Compound & Symmetry & System & Functional & Remark & Result & measured \\
\hline
Pt2ZnGa2 & P-3m1 & - & GGA-PBEsol & - & mean atomic volume 16.0 Å^3/atom & - \\
Sr2AgO2I & R-3m & on the lattice of Sr2AgO2Br & r²SCAN & - & effective mass of electrons 0.86 m0 & - \\
CaCrIrGe2 & I-4m2 & - & SevenNet-l3i5 (machine-learned potential) & - & lowest optical phonon frequency at Γ (imaginary shown as negative) 101.9 cm-1 & - \\
cubic HfCu4Zn & F-43m & - & PET-OMat-S (machine-learned potential) & - & E_f -0.14 eV per atom & - \\
rhombohedral NaBrF2 & R-3m & under 5 GPa pressure & SCAN+rVV10 & - & effective mass of electrons 0.75 m0 & - \\
orthorhombic BeHg2SSe2 & Cmc21 & - & mBEEF & - & effective mass of electrons 0.11 m0 & - \\
orthorhombic TiVCr & Imma & - & r²SCAN & - & E_f 0.30 eV per atom & - \\
tetragonal Ca2TaPt4Si3 & P-4m2 & - & HSE06 & - & calculated band gap 0.00 eV & - \\
tetragonal U2BiN2 & I4/mmm & (001)-plane biaxial strain: +2.4% & MACE-MPA-0 (machine-learned potential) & - & mean atomic volume 19.4 Å^3/atom & unstrained U2BiN2 (I4/mmm): volume 19.37 Å³/atom (diffraction) \\
tetragonal Ni5GeSi & P4/mmm & (110)-plane biaxial strain: +1% & GGA-PBEsol & - & average DOS within approximately ±0.2 eV of the Fermi level 0.257 states/eV per atom; E_strained − E_unstrained 2.348 meV/atom; half-trace of the in-plane stress tensor (compression negative) 3.317 GPa & - \\
cubic CH4 & I-43m & under 1.5 GPa pressure & vdW-DF & doubtful & hole effective mass (harmonic mean over directions) 1.808 m0 & - \\
rhombohedral CuGaSi2O6 & R3 & - & HSE06 & - & length of lattice vector a 4.745 Å; c-axis lattice parameter 13.66 Å; density ρ 5.340 g/cc; mean nearest-neighbor separation 1.805 Å; shortest bond length from Ga to its first coordination sphere 1.937 Å; first-shell Ga bond distance (max.) 2.139 Å & - \\
Y3GaAl3P7 & R3m & on the lattice of In3GaAl3P7 & GGA-PBEsol & - & effective mass of electrons 1.07 m0 & - \\
trigonal Ni5Ag3In4 & P3m1 & ε_[11-20] = +4.5%, uniaxial & r²SCAN & - & calculated band gap 0.00 eV & - \\
Cd2SnGeP2Sb2 & C2 & - & vdW-DF-C09 & - & E_f 0.06 eV per atom & - \\
tetragonal HfCo4Ge6 & I-42m & ε_[110] = +0.5%, uniaxial & GGA-PBEsol & - & mean atomic volume 14.5 Å^3/atom & - \\